orthorhombic LaWN₃ (lanthanum tungsten nitride) (Pna2₁, orthorhombic)
functional: HSE06
theoretical smallest direct band-gap energy E_g,dir: 1.52 eV
mass per unit volume: 9.45 g/cm3
lab value: LaWN3 (R3c): smallest direct gap = 2.2 eV (powder)

tetragonal NaBeP (P4/nmm, tetragonal)
functional: a fit to the RPA's screening (on r2SCAN's bands)
screening wavenumber: 1.20 Å⁻¹

monoclinic LaMoO₄Cl (lanthanum chloromolybdate) (Pc, monoclinic), start: HSE06
functional: derived from G0W0 from HSE06
E_g(G0W0) − E_g(HSE06): 1.53 eV

Cs2CO3 (P21/c)
functional: r²SCAN
E_f: -1.9 eV atom⁻¹
lab value: formation enthalpy = -1139.7 kJ/mol (298 K)